## HfGe<sub>2</sub>SiO<sub>8</sub> (space group No. 35)
DFT (PBEsol) results
volume: 9.8 Å³/atom

## TaMoSe<sub>3</sub>Te (space group No. 156)
r2SCAN+rVV10 results
volume: 22.7 Å³/atom

## Nd<sub>2</sub>Zn<sub>3</sub>Tl<sub>3</sub> (space group No. 47)
PET-OMat-S (machine-learned potential) results
volume: 24.6 Å³/atom

## rutile stannic oxide
DFT-LDA results
volume: 11.9 Å³/atom
experiment: volume = 11.92 Å³/atom (diffraction)

## Cs<sub>2</sub>Rb<sub>2</sub>NI (space group No. 6)
DFT (PBEsol) results
volume: 52.7 Å³/atom

## MgZn<sub>5</sub>O<sub>6</sub> (space group No. 156), (0001) biaxial strain, ε = -1%
PET-OMat-S (machine-learned potential) results
volume: 12.2 Å³/atom

## β-titanium
GFN1-xTB (tight binding) results
volume: 17.8 Å³/atom
experiment: volume = 17.68 Å³/atom (298 K, diffraction)

## WGeSiO<sub>6</sub> (space group No. 3), (010) biaxial strain, ε = +0.8%
rev-vdW-DF2 results
volume: 17.0 Å³/atom

## delafossite CuScO2 (space group R-3m)
SevenNet-0 (machine-learned potential) results
volume: 13.0 Å³/atom
experiment: volume = 12.75 Å³/atom (diffraction)

## Li<sub>4</sub>InGe (space group No. 187)
PET-OMat-S (machine-learned potential) results
volume: 17.3 Å³/atom

## CaFe2GeO6 (space group C2)
PBE+U results
volume: 12.4 Å³/atom

## Cu<sub>2</sub>PbSnS<sub>5</sub> (space group No. 156), at a pressure of 1 GPa
DFT-LDA results
volume: 17.8 Å³/atom

## TaNbC2 (space group P-6m2)
DFT (PBEsol) results
volume: 12.9 Å³/atom

## TmAu (space group No. 221)
PET-OMat-S (machine-learned potential) results
volume: 22.4 Å³/atom
experiment: volume = 21.73 Å³/atom (diffraction)

## PtCoGeSi (space group No. 26), -4.5% axial strain in the [100] direction
SevenNet-l3i5 (machine-learned potential) results
volume: 14.2 Å³/atom

## wurtzite zinc(II) selenide
DFT-LDA results
volume: 21.7 Å³/atom
experiment: volume = 22.39 Å³/atom (diffraction)

## ordered Cd<sub>0.5</sub>Zn<sub>0.5</sub>S<sub>0.5</sub>Se<sub>0.5</sub> (space group No. 156)
DFT (PBEsol) results
volume: 23.5 Å³/atom

## ordered Hf<sub>0.125</sub>Zr<sub>0.75</sub>Ti<sub>0.125</sub>N (space group No. 10)
r2SCAN meta-GGA results
volume: 11.7 Å³/atom

## antimony sulfide (space group No. 12), (001) biaxial strain, ε = +3%
MACE-MPA-0+D3(BJ) (machine-learned potential) results
volume: 24.7 Å³/atom
experiment: unstrained Sb2S3 (Pnma): volume = 24.25 Å³/atom (diffraction)

## CdZn2S3 (space group P3m1), +1.5% uniaxial strain along [11-20]
CHGNet 0.3.0 (machine-learned potential) results
volume: 22.3 Å³/atom

## NaBSe<sub>2</sub> (space group No. 38)
DFT (PBE) results
volume: 26.0 Å³/atom

## silicon carbide (space group No. 44)
PET-OMAD-S (machine-learned potential) results
volume: 10.6 Å³/atom
experiment: SiC (R3m): volume = 10.34 Å³/atom (diffraction)

## ordered Nb<sub>0.5</sub>Ta<sub>0.5</sub>Al<sub>3</sub> (space group No. 123), at a pressure of 16 GPa
r2SCAN meta-GGA results
volume: 14.3 Å³/atom

## Ru<sub>2</sub>Co<sub>2</sub>CuAl<sub>3</sub> (space group No. 10), (001) biaxial strain, ε = +3%
DFT (PBE) results
volume: 12.9 Å³/atom